Computed values

[r²SCAN+U] triclinic Ca₂Mo₃O₈ [P-1, triclinic]: mean atomic volume = 13.4 Å^3/atom
[r²SCAN] trigonal Be₁₁GeSe₁₂ [P-31m, trigonal], (0001) surface (remark: perhaps lowered by a distortion): surface energy γ = 0.04 J/m²
[the study of adsorption in BEEF-vdW (on RPBE's structures)] orthorhombic BNi [Cmcm, orthorhombic], (111) surface, slab: large: standard deviation of the hydrogen adsorption energy over the BEEF-vdW ensemble = 0.09 eV, standard deviation of the chlorine adsorption energy over the BEEF-vdW ensemble = 0.11 eV, BEEF-vdW ensemble uncertainty in the adsorption energy difference between H and Cl = 0.07 eV
[r²SCAN] trigonal Al₂Ga₃HfLa₃O₁₄ [P321, trigonal]: ΔEf = -3.15 eV per atom
[r²SCAN] NbWC2 [P63/mmc]: shear modulus = 158 GPa, Young modulus = 413 GPa
[r²SCAN] cubic AlCoMn₂ [F-43m, cubic]: magnetic moment = 0.49 μB per atom; vs experiment: saturation moment per atom = 0.5 μB (polycrystal, 5 K, SQUID magnetometry)
[r²SCAN] hexagonal Ga₃Pa [P6₃/mmc, hexagonal]: shear modulus = 57 GPa, Young modulus = 145 GPa
[r²SCAN] orthorhombic AsLiO₅Ti [Pnma, orthorhombic]: ε∞ (r2SCAN) = 3.71
[r²SCAN+rVV10] tetragonal ordered Cu₂W₀.₂₅Mo₀.₇₅Te₄ [P-4m2, tetragonal]: magnetic moment = 0.00 μB per atom
[r²SCAN+rVV10] orthorhombic Cs₃CuLi₂Te₃ [Cmme, orthorhombic]: compression modulus = 20 GPa
[r²SCAN] monoclinic C₄NbSc₄ [C2/m, monoclinic]: volumetric mass density = 4.27 g/cm³, E_hull (compound itself excluded from the hull) = 27 meV atom⁻¹, E_coh = 6.56 eV per atom, DOS(EF) = 0.13 per eV per atom
[r²SCAN+U+rVV10] monoclinic O₃Ti₂ [C2/c, monoclinic]: mean atomic volume = 10.6 Å^3/atom; vs experiment: O3Ti2 (R-3c): volume = 10.44 Å³/atom (diffraction)
[r²SCAN] Mg3Cu2 [P4132]: magnetic moment = 0.00 μB per atom
[r²SCAN] hexagonal PTi [P6₃/mmc, hexagonal]: magnetic moment = 0.00 μB per atom
[HSE06+D3] tetragonal AgAlSe₄Zn₂ [I-4, tetragonal]: magnetic moment = 0.00 μB per atom
[HSE] orthorhombic AgBHg₂S₄ [Pmn2₁, orthorhombic]: HSE06 hole complexity factor = 1.7, mh* in the lightest direction (HSE06) = 0.89 m_e, maximum effective mass of holes over all directions with the HSE06 hybrid functional = 1.44 m_e, minimum vertical separation between the two highest valence bands near the VBM (HSE06) = 0.02 eV, assured p-type complexity factor at the HSE06 level = 1.7, assured hole DOS mass mdh calculated with the HSE06 hybrid functional = 1.64 m_e
[r²SCAN] orthorhombic B₄CN₃Rb [Cmcm, orthorhombic], (001) surface: surface energy γ = 0.36 J/m²
[GGA-PBEsol] orthorhombic Nb₃OSnTi₅ [C222₁, orthorhombic], (221) surface: surface energy γ = 2.13 J/m²
[r²SCAN+U+rVV10] CoTa2F12·2H2O [P-1]: ΔEf = -2.65 eV per atom
[r²SCAN+rVV10] orthorhombic FHHgO [P2₁2₁2₁, orthorhombic], (010) surface: IE (semilocal DFT) = 6.93 eV, electron affinity (semilocal DFT) = 5.36 eV
[r²SCAN+U] MgMn2O3 [P-3m1], (01-13) surface: surface energy γ = 1.04 J/m²
[r²SCAN] tetragonal K₂O₄Pt [I4/mmm, tetragonal]: mean atomic volume = 19.2 Å^3/atom
[r²SCAN] Al8Mo11ReN24 [Amm2]: compression modulus = 286 GPa
[r²SCAN+rVV10] rhombohedral NaO₃Pa [R3c, rhombohedral]: ΔEf = -3.32 eV per atom
[r²SCAN] trigonal Mg₄O₉V₂ [P-3c1, trigonal]: volumetric mass density = 3.83 g/cm³, E_hull (compound itself excluded from the hull) = 70 meV atom⁻¹, E_coh = 5.57 eV per atom
[r²SCAN] rhombohedral AlNb₆Tc₇ [R-3, rhombohedral], (01-12) surface: surface energy γ = 3.12 J/m²
[GGA-PBEsol] cubic Ca₃InTe₄ [Pm-3m, cubic]: shear modulus = 22 GPa, Young modulus = 56 GPa
[r²SCAN] monoclinic NaO₈Sr₆ [P2₁/c, monoclinic]: ΔEf = -2.53 eV per atom
[r²SCAN] rhombohedral C₈Nb₂O₂W₇ [R3m, rhombohedral] (remark: the magnetic order is undecided): magnetic moment = 0.00 μB per atom
[DD-r²SCANH with spin-orbit coupling] orthorhombic BKO₅Te [Pna2₁, orthorhombic]: difference between the lowest direct and fundamental band gaps (E_dir − Eg) in DD-r2SCANH = 0.00 eV
[r²SCAN, against HSE06's band edges] Ga3AsP2 [Cmc21], interstitial H: EC − ED = 1.00 eV, acceptor ionisation energy (EA − EV) = 0.91 eV, energy separation between the deepest defect level and the nearest band edge = 0.91 eV, E_f(H_i⁺, EF = E_VBM) = 1.37 eV
[r²SCAN] KMnSe2 [I-4m2]: ΔEf = -0.98 eV per atom